DFT results

## Ba₂CuO₂F₂ [I4/mmm]
r²SCAN results
largest atom-resolved magnetic moment: 0.49 Bohr magnetons
magnetisation μ_0M: 0.00 T
energy gain of the FM state over the most stable alternative spin configuration: -62 meV per magnetic atom

## MnZrV2O8 [I-4m2]
r2SCAN+U results
largest atom-resolved magnetic moment: 4.27 Bohr magnetons
magnetisation μ_0M: 0.00 T
energy gain of the FM state over the most stable alternative spin configuration: -2 meV per magnetic atom

## LiCrTcO4 [Pc]
r2SCAN+U results
largest atom-resolved magnetic moment: 2.38 Bohr magnetons
magnetisation μ_0M: 0.00 T
energy gain of the FM state over the most stable alternative spin configuration: -99.5 meV per magnetic atom

## Co3TeO6 [R3]
r²SCAN results
remark: the magnetic order is undecided
largest atom-resolved magnetic moment: 2.54 Bohr magnetons
magnetisation μ_0M: 0.33 T
energy gain of the FM state over the most stable alternative spin configuration: -17 meV per magnetic atom
lab value: ordered moment 2.87 μB (for Co, 1.5 K, neutron powder diffraction)

## BaMnPF [P4/nmm]
r²SCAN results
largest atom-resolved magnetic moment: 3.85 Bohr magnetons
magnetisation μ_0M: 0.00 T
energy gain of the FM state over the most stable alternative spin configuration: -499 meV per magnetic atom

## CsCoO₂ [C2]
r2SCAN+U results
largest atom-resolved magnetic moment: 2.71 Bohr magnetons
magnetisation μ_0M: 0.00 T
energy gain of the FM state over the most stable alternative spin configuration: -292 meV per magnetic atom
lab value: CsCoO2 (Cmce): ordered moment 2.628 μB (for Co, 300 K, neutron powder diffraction)

## YCrAs₂ [R-3m]
GGA-PBE results
largest atom-resolved magnetic moment: 2.78 Bohr magnetons
magnetisation μ_0M: 0.41 T
abs((N_↑ − N_↓)/(N_↑ + N_↓)) at E_F: 1 %
energy gain of the FM state over the most stable alternative spin configuration: 18 meV per magnetic atom

## Zr2AuAl3 [P63/mmc]
r²SCAN results
largest atom-resolved magnetic moment: 0.25 Bohr magnetons
magnetisation μ_0M: 0.09 T
abs((N_↑ − N_↓)/(N_↑ + N_↓)) at E_F: 37 %
energy gain of the FM state over the most stable alternative spin configuration: 8 meV per magnetic atom

## CaCrSiO₅ [C2/c]
r2SCAN+U results
remark: the magnetic order is undecided
largest atom-resolved magnetic moment: 1.74 Bohr magnetons
magnetisation μ_0M: 0.26 T
energy gain of the FM state over the most stable alternative spin configuration: 0.0 meV per magnetic atom

## CoMnO₄ [I4₁md]
r2SCAN+U results
remark: the magnetic order is undecided
largest atom-resolved magnetic moment: 2.46 Bohr magnetons
magnetisation μ_0M: 0.00 T
energy gain of the FM state over the most stable alternative spin configuration: -34 meV per magnetic atom

## RbFeZnP2 [I-4m2]
r²SCAN results
largest atom-resolved magnetic moment: 3.16 Bohr magnetons
magnetisation μ_0M: 0.00 T
energy gain of the FM state over the most stable alternative spin configuration: -460 meV per magnetic atom

## Co₁₉O₂₀ [P-1]
r2SCAN+U results
largest atom-resolved magnetic moment: 2.93 Bohr magnetons
magnetisation μ_0M: 0.00 T
energy gain of the FM state over the most stable alternative spin configuration: -78.3 meV per magnetic atom

## Sr₂NiMoO₆ [I4/m]
GGA-PBE results
largest atom-resolved magnetic moment: 1.52 Bohr magnetons
magnetisation μ_0M: 0.00 T
energy gain of the FM state over the most stable alternative spin configuration: -61 meV per magnetic atom
lab value: ordered moment 1.88 μB (for Ni, at 20 K, by neutron diffraction, on a powder)

## Na₂NiPdO₄ [P2/m]
r2SCAN+U results
largest atom-resolved magnetic moment: 1.69 Bohr magnetons
magnetisation μ_0M: 0.00 T
energy gain of the FM state over the most stable alternative spin configuration: -3 meV per magnetic atom

## KAcTc₂O₆ [Fm-3m]
r2SCAN+rVV10 results
largest atom-resolved magnetic moment: 1.43 Bohr magnetons
magnetisation μ_0M: 0.00 T
energy gain of the FM state over the most stable alternative spin configuration: -435.5 meV per magnetic atom

## NaVF₃ [Fddd]
r2SCAN+rVV10 results
largest atom-resolved magnetic moment: 2.24 Bohr magnetons
magnetisation μ_0M: 0.00 T
energy gain of the FM state over the most stable alternative spin configuration: -45 meV per magnetic atom